Simulation summary

Bi2ZnB2O7 [Pba2] (r²SCAN-relaxed geometry) was studied in G0W0@r2SCAN, where its calculated band gap equals 4.3 eV. In experiments on Bi2ZnB2O7 (phase not stated), the band gap is 3.03 eV.

Within r2SCAN+U, trippkeite CuAs2O4 (remark: with HSE06's ε∞) is found to have a highest phonon at Γ with LO-TO splitting of 798 cm⁻¹.

Ruddlesden-Popper Ba3Zr2S7 [P42/mnm] (structure relaxed with r2SCAN+rVV10) was studied in G0W0 and the Wannier-Mott model, for the lowest exciton, which may be dark or indirect (remark: estimated for the indirect exciton, with the direct one at 1.87 eV, and with the binding by the Wannier–Mott model), where its calculated optical gap equals 1.79 eV. When it is measured, the band gap is 1.28 eV (single crystal, 295 K, photoluminescence peak).

Within vdW-DF3-opt2, Sc2Al [P63/mmc] is found to have a volume of 21 Å³/atom.

Within r2SCAN+D4, hexagonal MgB2 is found to have a longitudinal speed of sound of 11.1 km/s, a transverse speed of sound of 6.99 km/s and a Debye temperature of 1055 K. Experiment gives it a Debye temperature of 750 K (calorimetric, from zero-field background analysis, specific heat).

Within r2SCAN+D4, monoclinic NaSbS2 is found to have an energy of formation of -0.8 eV/atom.

Within optB88-vdW, beta-NiS is found to have a volume of 14 Å³/atom. In the lab, it shows a volume of 13.96 Å³/atom (diffraction).

Within AM05, hcp Gd [P63/mmc] is found to have a lattice constant a of 3.562 Å and a lattice constant c of 5.677 Å. As measured, it has a = 3.634, c = 5.781 Å (α, hP2, 298 K).

delafossite LaCuO2 was studied in PBEsol, where its energy of formation equals -2.3 eV/atom.

Within LAK, Bi2O2Se [I4/mmm] (r²SCAN-relaxed geometry) is found to have a calculated least direct gap of 2.01 eV.

Within r2SCAN, RbSc(SeO3)2 [P63mc] is found to have a volume of 17 Å³/atom. Experiment gives RbSc(SeO3)2 (P63mc) a volume of 16.57 Å³/atom (298 K, diffraction).

Within HLE17, pyrite-type SiP2 [Pa-3] (r²SCAN-relaxed geometry) is found to have a calculated band gap of 0.0 eV. When SiP2 (phase not stated) is measured, the band gap is 2.0 eV.

Tl3AsS4 [Pnma] was studied in r2SCAN, where its cohesive energy equals 3.00 eV per atom.

Within LDA, YAu2 [I4/mmm] is found to have a volume of 20 Å³/atom.

columbite CoNb2O6 was studied in BLYP, where its spin moment of Co equals 2.47 μB.

Sr2ZnSn2OS6 [P-421m] was studied in HSEsol, where its calculated band gap equals 3.1 eV. In experiments on it, the band gap is 3.52 eV.

Within LAK, pyrite-type MnTe2 [Pa-3] is found to have a volume of 30 Å³/atom. When it is measured, the volume is 27.89 Å³/atom (diffraction).

Tl2SnS3 [C2/m] was studied in optB88-vdW, where its energy of formation equals -0.5 eV/atom.

Within RPBE, Ti3SiC2 MAX phase is found to have an isotropic shear modulus of 134 GPa, an isotropic Young's modulus of 320 GPa, an isotropic Poisson's ratio of 0.196, an elastic constant C11 of 348 GPa, an elastic constant C12 of 84.8 GPa and an elastic constant C13 of 93.8 GPa. In the lab, it shows a shear modulus of 139 GPa, a Young's modulus of 330 GPa (polycrystal) and a Poisson's ratio of 0.2 (298 K).

B1 GdN was studied in r2SCAN+D4, where its energy of formation equals -1.9 eV/atom. Experiment gives it a formation enthalpy of -331 kJ/mol (rock salt).

barium hexaferrite (BaFe12O19) was studied in B3LYP, where its calculated least direct gap equals 3.17 eV.

Within revPBE+D3, Be3Al2Si6O18 beryl is found to have an isotropic shear modulus of 72.3 GPa, an isotropic Young's modulus of 190 GPa, an isotropic Poisson's ratio of 0.316, an elastic constant C11 of 290 GPa, an elastic constant C12 of 123 GPa and an elastic constant C13 of 115 GPa. Experimentally, Be3Al2Si6O18 (P6/mcc) has a shear modulus of 79.2 GPa (beryl, 298 K, isotropic average), a Poisson's ratio of 0.306 (beryl, single crystal, 298 K, sample of density 2.724 g/cm3, Hill average from single-crystal elastic constants, ultrasonic pulse), a C11 of 304.2 GPa (beryl, single crystal, 298 K), a C12 of 128.9 GPa (hexagonal, single crystal, 298 K) and a C13 of 118.5 GPa (hexagonal, single crystal, 298 K).

Within r2SCAN+rVV10, InI [Cmcm] is found to have an energy of formation of -0.5 eV/atom. When it is measured, the formation enthalpy is -116.3 kJ/mol (298 K).

2H-MoSe2 was studied in BLYP (remark: it relaxed far from the starting structure; from a calculation that gave no moduli), where its elastic constant C11 equals 79.6 GPa, its elastic constant C12 equals 21.4 GPa, its elastic constant C13 equals 0.0 GPa, its elastic constant C33 equals 0.1 GPa, its elastic constant C44 equals 0.0 GPa and its elastic constant C66 equals 29.1 GPa. Experimentally, it has a C11 of 191 GPa (single crystal, micro-Brillouin light scattering), a C12 of 49 GPa (single crystal, micro-Brillouin light scattering), a C33 of 54.9 GPa (femtosecond pump-probe), a C44 of 17.75 GPa (Raman spectroscopy) and a C66 of 71 GPa (single crystal, micro-Brillouin light scattering).

Within r2SCAN, AlCl3 [C2/m] is found to have a lattice constant a of 5.972 Å, a lattice constant b of 10.331 Å, a lattice constant c of 6.370 Å and a cell angle β of 107.29 degrees. Experimentally, it has a = 5.914, b = 10.234, c = 6.148 Å (diffraction structure refinement, on the paper's own axes).

KI [Fm-3m] was studied in RPBE (remark: of the electrons alone, at long wavelengths), where its refractive index equals 1.61 and its birefringence equals 0.000. In the lab, it shows a refractive index of 1.673 (at 500 nm).

KV4O10 [Cmcm] was studied in r2SCAN+D4 (remark: in its own antiferromagnetic order), where its net moment equals 0.0 μB/atom.

orthorhombic perovskite NdScO3 (r²SCAN-relaxed geometry) was studied in r2SCAN with independent particles and HSE06's gap, at long wavelengths, where its refractive index equals 2.03 and its birefringence equals 0.0471. Measurements on NdScO3 (Pnma) find a refractive index of 2.15 (film, ellipsometry at 400 nm).

Within HSE06, In2Te3 [Imm2] (on the r2SCAN+rVV10 structure) is found to have a calculated band gap of 0.9 eV. When In2Te3 (F-43m) is measured, the band gap is 1.2 eV.

Within PBEsol, rock-salt TiN [Fm-3m] is found to have a volume of 9 Å³/atom. In experiments on TiN (Fm-3m), the volume is 9.49 Å³/atom (diffraction).

Within DD-r2SCANH with spin-orbit coupling, K2AgIn3Se6 [C2/c] (structure relaxed with r2SCAN+rVV10) is found to have a calculated band gap of 2.6 eV.

Within r2SCAN, Cs2Cd3Te4 [Ibam] is found to have a volume of 40 Å³/atom. When it is measured, the volume is 37.08 Å³/atom (diffraction).